1. LiSnAs [R-3m, no. 166]: DFT-PBEsol (remark: without LO-TO splitting) highest optical phonon frequency at Γ 331 cm⁻¹
2. ordered AlP0.875As0.125 [P3m1, no. 156]: DFT-PBEsol (remark: without LO-TO splitting) highest optical phonon frequency at Γ 475 cm⁻¹
3. Hf3ZrSn2 [P-4m2]: DFT-PBEsol (remark: without LO-TO splitting) highest optical phonon frequency at Γ 230 cm⁻¹
4. CdHgZn3S5 [R3m]: Stillinger-Weber (force field) (remark: without LO-TO splitting) highest optical phonon frequency at Γ 453 cm⁻¹
5. KIF2 [P6_3/mmc, no. 194]: DFT-HSE06 (remark: without LO-TO splitting) highest optical phonon frequency at Γ 476 cm⁻¹
6. Zn2TiSnO6 [R3, no. 146], with the lattice vectors of Zn2TiGeO6: DFT-HSE06 (remark: without LO-TO splitting) highest optical phonon frequency at Γ 838 cm⁻¹
7. WRhCu4 [F-43m, no. 216]: DFT-PBEsol (remark: without LO-TO splitting) highest optical phonon frequency at Γ 421 cm⁻¹
8. rock-salt barium oxide, -2.4% equibiaxial strain in (001): DFT (LDA) (remark: without LO-TO splitting) highest optical phonon frequency at Γ 167 cm⁻¹; vs lab value: unstrained BaO (Fm-3m): highest zone-centre phonon 146 cm⁻¹ (infrared TO mode)